Computed values

Crystal, Space group, Case, measured, Method, Remark, Result
Co3NiSi8, "Pm-3m, #221", +1.5% biaxial strain in the (110) plane, -, HSE06, -, cell volume per atom 12.6 Å^3/atom
Na2LiN9, C2/m, -, -, vdW-DF2, -, cell volume per atom 13.5 Å^3/atom
Pd7Cd, "Fm-3m, #225", -1.2% uniaxial strain along [110], -, HISS, -, computed band gap 0.00 eV
FeRu3Al4, P4/mmm, -, -, SCAN, doubtful: it includes the strain energy of another functional's geometry, E_form -0.71 eV per atom
CoIrNi2Cu8, "I4/mmm, #139", -, -, optPBE-vdW, -, E_form 0.06 eV per atom
AuAlTe2, I-42d, -, -, LAK, -, cell volume per atom 31.5 Å^3/atom
HfNi2Si2, "I4/mmm, #139", at 5 GPa, -, r²SCAN, without LO-TO splitting, highest-frequency Γ mode without LO–TO splitting 539 cm-1
InGa5Bi6, "P3m1, #156", -2% biaxial strain in the (0001) plane, -, r²SCAN, -, cell volume per atom 32.3 Å^3/atom
WC-type tantalum nitride, -, +0.75% biaxial strain in the (10-10) plane, unstrained TaN (P-6m2): volume 10.78 Å³/atom (diffraction), GGA-PBEsol, -, cell volume per atom 10.7 Å^3/atom
Ti2ZnGe, "P4/mmm, #123", -, -, HSEsol, -, cell volume per atom 14.8 Å^3/atom
GaSe (gallium selenide), "Pnnm, #58", -, GaSe (hexagonal): density 5.03 g/cm³ (300 K), r²SCAN, -, mass density 4.694 g/cm³; mean nearest-neighbor separation 2.452 Å; unit-cell parameter a 5.893 Å; lattice parameter b 9.300 Å; c 3.839 Å; mean Ga-site bond distance (CN = 4) 2.456 Å
Cd2OSe, "I-42d, #122", -, -, GGA-PBEsol, -, cell volume per atom 21.2 Å^3/atom